First-principles data

DFT-HSE06 gives MgGeN₂ (R3m, no. 160) a calculated E_g^dir of 1.250 eV. As measured, MgGeN2 (Pna21) has a band gap of 4.28 eV (film, optical transmittance).

optB88-vdW gives GeSi₂O₆ (C222, no. 21) (-2% biaxial strain parallel to (100)) a calculated E_g^dir of 4.606 eV.

HSEsol predicts that stannite ZnCu₂GeS₄ has a calculated E_g^dir of 1.577 eV. Experiment gives ZnCu2GeS4 (I-42m) a band gap of 2.25 eV (stannite, 300 K, direct).

DFT-r2SCAN gives GaInPSb (R3m, no. 160) ((0001) plane strained biaxially by +1.5%, remaining dimensions unchanged) a calculated E_g^dir of 0.270 eV.

DFT-PBEsol predicts that PbRb₂O₃ (Cmcm, no. 63) (uniaxial [100] strain of +1.6%) has a calculated E_g^dir of 1.268 eV.

RPBE predicts that ordered Ga₀.₂Al₀.₈As (I4̄, no. 82) has a calculated E_g^dir of 1.573 eV.

GW (G₀W₀@PBE) gives H₂YGaO₄ (Pm, no. 6) a calculated E_g^dir of 5.083 eV.

DFT-r2SCAN gives ordered Sn₀.₂₅Si₀.₂₅Ge₀.₅ (P4̄m2, no. 115) a calculated E_g^dir of 0.242 eV.